Calculated properties

With MACE-MPA-0 (machine-learned potential), we obtain for trigonal MgZn3O4 in P3m1 an atomic volume of 12.3 A^3/atom.

As measured, Ta3N5 (Cmcm) has a volume of 12.82 Å³/atom (diffraction). With DFT-PBEsol, we obtain for orthorhombic Ta3N5 an atomic volume of 12.7 A^3/atom.

When Pr2O2Se (P-3m1) is measured, the volume is 19.57 Å³/atom (diffraction). Calculations on trigonal Pr2O2Se in P-3m1 with SevenNet-l3i5 (machine-learned potential) yield an atomic volume of 20.3 A^3/atom.

Measurements on unstrained MgTe (P63mc) find a volume of 32.42 Å³/atom (diffraction). With DFT-PBE, we obtain for wurtzite MgTe (biaxially strained by -1.2% in the (0001) plane) an atomic volume of 33.9 A^3/atom.

Calculations on tetragonal InAlSb2 in P-4m2 with PET-MAD-S 1.6 (machine-learned potential) yield an atomic volume of 32.1 A^3/atom.

Calculations on orthorhombic ZrS2 in Pca2_1 (+0.75% axial strain in the [100] direction) with PET-OMAD-S (machine-learned potential) yield an atomic volume of 19.5 A^3/atom.

Experiment gives V (Im-3m) a volume of 13.89 Å³/atom (diffraction). With DFT-PBEsol, we obtain for body-centered cubic V an atomic volume of 13.0 A^3/atom.

Calculations on rhombohedral Ga5AlP2As4 in R3 with DFT-PBEsol yield an atomic volume of 21.8 A^3/atom.

As measured, Mg (P63/mmc) has a volume of 23.24 Å³/atom (diffraction). With SCAN, we obtain for alpha-Mg an atomic volume of 22.5 A^3/atom.

Calculations on trigonal HfTa5C6 in P-3m1 with DFT-PBEsol yield an atomic volume of 11.1 A^3/atom.

With DFT-PBEsol, we obtain for rhombohedral InAlZnO4 in R3m an atomic volume of 11.2 A^3/atom.

With r²SCAN+rVV10, we obtain for rhombohedral Sc2Se2Te in R-3m an atomic volume of 26.3 A^3/atom.

With DFT-PBE, we obtain for rhombohedral CoVN2 in R-3m an atomic volume of 8.5 A^3/atom.

With MACE-MPA-0 (machine-learned potential), we obtain for tetragonal HfZrSe4 in I-4m2 (at 4.5 gigapascals) an atomic volume of 23.6 A^3/atom.

With RPBE, we obtain for orthorhombic TiSi in Cmmm an atomic volume of 14.9 A^3/atom.

Experiment gives YSe (Fm-3m) a volume of 23.19 Å³/atom (diffraction). With DFT-PBE, we obtain for rock-salt YSe in Fm-3m an atomic volume of 24.0 A^3/atom.

Measurements on S (Fddd) find a volume of 25.78 Å³/atom (diffraction). Calculations on trigonal S in P3_221 with PBE+D3(BJ) yield an atomic volume of 23.8 A^3/atom.

With DFT-PBEsol, we obtain for tetragonal Na3NbO8 in I-42m an atomic volume of 12.4 A^3/atom.

With DFT-r2SCAN, we obtain for tetragonal Nb2CN in P4/nmm an atomic volume of 11.0 A^3/atom.

Calculations on orthorhombic In3NAs2 in Imm2 with WC yield an atomic volume of 23.7 A^3/atom.

Calculations on monoclinic CuGaSSe in Cc (at 8 gigapascals) with PET-OMat-S+D3(BJ) (machine-learned potential) yield an atomic volume of 18.3 A^3/atom.

With MACE-MPA-0 (machine-learned potential), we obtain for Lu3NiGa5 in P-62m (-0.5% uniaxial strain along [0001]) an atomic volume of 18.4 A^3/atom.

Calculations on orthorhombic AuAlTeSe in Pmm2 with PBE+D3(BJ) yield an atomic volume of 23.7 A^3/atom.

When Ba (Im-3m) is measured, the volume is 63.44 Å³/atom (300 K, diffraction). With PET-OMAD-S (machine-learned potential), we obtain for cubic Ba in Im-3m an atomic volume of 58.4 A^3/atom.